{"compound": "C₃₀H₃₆Br₂N₂O₄", "space_group": "P1̄", "experiment": "a = 4.681, b = 8.334, c = 18.206 Å (153 K, X-ray diffraction, on the paper's own axes)", "method": "HSE06+D3", "remark": "doubtful: two programs disagree under rVV10", "unit-cell parameter a [Å]": 4.621}
{"compound": "BiGaO₂S", "space_group": "P4mm", "method": "PBEsol", "unit-cell parameter a [Å]": 3.776, "unit cell dimension c [Å]": 5.606, "mass density [g/cm^3]": 7.122, "average nearest-neighbor distance ⟨d_NN⟩ [Å]": 2.120}